First-principles data

| Formula | Space group | System | Theory | Remark | Result | experiment |
|---|---|---|---|---|---|---|
| InGa2P3 | C2 | neutral Ga vacancy (site 1 of 2), 36-atom cell | r2SCAN | - | average outward displacement of the defect's nearest neighbors -0.132 Å; maximum atomic displacement in the host lattice 0.191 Å | - |
| trigonal MoVSn2S8 | P3m1 | Te on the S site (site 2 of 8), substituted fraction x = 1/32 | rVV10 | - | average DOS within approximately ±0.4 eV of the Fermi level 0.322 states/eV per atom; cell spin magnetic moment 3.904 μB; largest local magnetic moment (spin contribution) 0.992 μB | - |
| tetragonal HfNbZn2 | P4/mmm | - | HSE06 | - | average DOS within approximately ±0.4 eV of the Fermi level 0.419 states/eV per atom | - |
| orthorhombic TbSeO3Cl | Pnma | (0 1 0) surface plane, 3.5 Å thin film | r2SCAN | - | IP 5.67 eV | - |
| tetragonal Sc2Te | I4/mmm | neutral H interstitial, supercell of 30 atoms, under scandium-rich conditions | r2SCAN+D3(BJ)-ATM+SOC | - | formation energy -0.82 eV | - |
| triclinic H2InAsO5 | P-1 | Si on the As site, substituted fraction x = 1/4 | TASK | doubtful | computed max. energy gap near EF 3.491 eV | - |
| tetragonal rutile SnO2 | - | Au on the Sn site, 25% Au substitution | optB88-vdW | - | computed highest occupied to lowest unoccupied eigenvalue gap 0.000 eV | - |
| BaS3 | Aea2 | (100) surface, 10.3 Å film | r2SCAN | - | computed energy gap 1.41 eV | BaS3 (P-421m): band gap = 2.51 eV (nanostructure, diffuse reflectance) |
| ErPd2Sn | - | thin (110)-oriented layer, ~9 Å thick, outermost Er replaced by Li | PBEsol | doubtful | average DOS within approximately ±0.2 eV of the Fermi level 1.271 states/eV per atom; spin polarisation of the electronic states near the Fermi level -65.39 % | - |
| NaCl-type InSe | - | Hf on the In site, substituted fraction x = 1/16 | HSE06 | - | average DOS within approximately ±0.4 eV of the Fermi level 0.381 states/eV per atom | - |
| defect chalcopyrite MnGa2Se4 | - | Al on the Mn site, substituted fraction x = 1/5 | r2SCAN+rVV10 | - | ΔE_sub 0.88 eV | - |
| RhPt2Zn | I4/mmm | (100) surface, 7.7 Å film | HSE06 | - | computed energy gap 0.00 eV | - |